Calculations on Au2Ag in I41/amd, tetragonal with r²SCAN+SOC yield a DOS within ~0.4 eV of EF of 0.300 states/eV per atom.
With HSE06, we obtain for BeZnCd4Te6 in Cm, monoclinic a ρ_calc of 5.642 g/cm^3, a mean distance to the closest neighbouring atom of 2.631 Å, an a-axis lattice constant of 7.741 Å, a length of lattice vector b of 13.40 Å, a c of 7.317 Å and a β (conventional cell) of 90.03 °.
With r2SCAN, we obtain for a (110) film of Fe2PtAu (about 8 Å thick) an electron work function of 4.91 eV.
With HSE06, we obtain for Rb3BAs2 in C2/c, monoclinic a V/N of 35.3 A^3/atom. Measurements on it find a volume of 34.62 Å³/atom (diffraction).
With r2SCAN, we obtain for Pt5In2Ga in Pbam, orthorhombic a ρ_calc of 16.28 g/cm^3, a mean distance to the closest neighbouring atom of 2.665 Å, an a-axis lattice constant of 5.610 Å, a length of lattice vector b of 11.15 Å, a c of 4.157 Å and a mean separation ⟨d⟩ between gallium and its 12 closest neighbors of 2.829 Å.
With r2SCAN, we obtain for Au substituting for Co (site 5 of 5) in IrCo14Ni in P4/mmm (1 in 28) a substitutional energy of 1.01 eV.
With r2SCAN, we obtain for In substituting for Ge (site 2 of 3) in IrGe4 in P3121 (1 in 24) a substitutional energy of 0.25 eV.
With PBEsol, we obtain for Li substituting for Pd (site 1 of 3) in Ba4Pd3Cu in Pmm2 (1 in 12) a DOS within ~0.4 eV of EF of 0.542 states/eV per atom.
Calculations on rhenium substituting for silicon (4-fold site) in Pt2Si3 in P63/mmc, hexagonal (1-in-18 replacement) with PBEsol yield a DOS within ~0.4 eV of EF of 0.354 states/eV per atom.
Calculations on Ta4C5 in I4/m with LAK yield a DOS within ~0.4 eV of EF of 0.303 states/eV per atom.
Calculations on a neutral vacancy on the platinum sublattice in Rh5Pt in P-62m, hexagonal (in the rhodium-rich limit, using a cell of 36 atoms) with r2SCAN yield an E_f of 1.78 eV.
Calculations on a Cu7Al6(10-11) slab in R-3m, rhombohedral (12.4 Å thin film) with PBEsol yield an electron work function of 4.54 eV.